crystal, space group, system, measured, method, remark, result
PbY4Si3O13, P6_3, -, -, HSE06, -, calculated band-gap energy 5.9 eV
barium tin sulfide (BaSnS), P4/nmm, (102) slab, -, r2SCAN+rVV10, perhaps lowered by a distortion, E_surf 0.2 J/m²
tantalum niobium oxide (Ta6Nb4O7), P4/mmm, -, -, r2SCAN, -, modulus of elasticity in shear 111 GPa; E 292 GPa
KH (potassium hydride), P6_3/mmc, -, KH (Fm-3m): formation enthalpy -13.6 kcal/mol (298 K), r2SCAN, -, formation energy from the elements -0.3 eV per atom
Sc4As3Te, Cmmm, -, -, r2SCAN+rVV10, -, bulk elastic modulus 88 GPa
3R-tungsten diselenide, -, -, WSe2 (P63/mmc): volume 20.15 Å³/atom (diffraction), r2SCAN+rVV10, -, V/N 21 Å^3/atom
Mg2InPN4, Pmn2_1, -, -, r2SCAN, -, "lattice thermal conductivity along the most conductive direction at 300 K (BTE, r2SCAN) 33.76 W/(m·K)"
4H-SiC, P63mc, -, "static permittivity 9.7 (4H, 300 K)", r2SCAN, -, static dielectric constant κ 10
Sn2SbTe2, R-3m, -, -, r2SCAN+rVV10, -, V/N 32 Å^3/atom
(017)-oriented Sr3AgHBrF3 surface, Imm2, -, -, r2SCAN, may be polar, E_surf 0.4 J/m²
intermetallic Dy2Ni2Sn, P4/mbm, -, -, r2SCAN, 4f moments left out, magnetic moment 0.0 μB/atom
CsIn(TeO3)BrCl, P2_1/c, -, -, r2SCAN, -, "calculated smallest direct band-gap energy Eg,dir 3.91 eV; calculated band gap with SOC 3.63 eV"
Y2ZrN3, C2/m, -, -, r2SCAN, -, lowest plasma energy Ep over electric-field directions 5.11 eV; median-to-maximum ratio of the plasma frequencies along the three principal axes 0.98; α_sol (flat surface) 42 %; visible light transmittance of a film 200 nm thick 37 %; plasmonic FOM (−Re ε/Im ε) at 555 nm 0.00; reflectance R at λ = 555 nm 3 %
Y2Sc4Si6O21, P2_1/c, -, -, r2SCAN, -, modulus of elasticity in shear 75 GPa; E 194 GPa
gadolinium ruthenium oxide (Gd5Ru2O12), C2/m, -, -, r2SCAN, -, "phonon MFP at 50% of cumulative κL at 300 K from the Boltzmann transport equation with r2SCAN 74.5 nm; four-phonon scattering rate of heat-carrying phonons normalized to their total rate at 300 K (Boltzmann equation, r2SCAN functional) 3.0 %; relative increase in r²SCAN κ_lat at T = 300 K on removing phonon-isotope scattering 1.7 %"
niobium iron antimonide (Nb4Fe5Sb4), P-43m, (100) slab, -, r2SCAN, -, E_surf 1.9 J/m²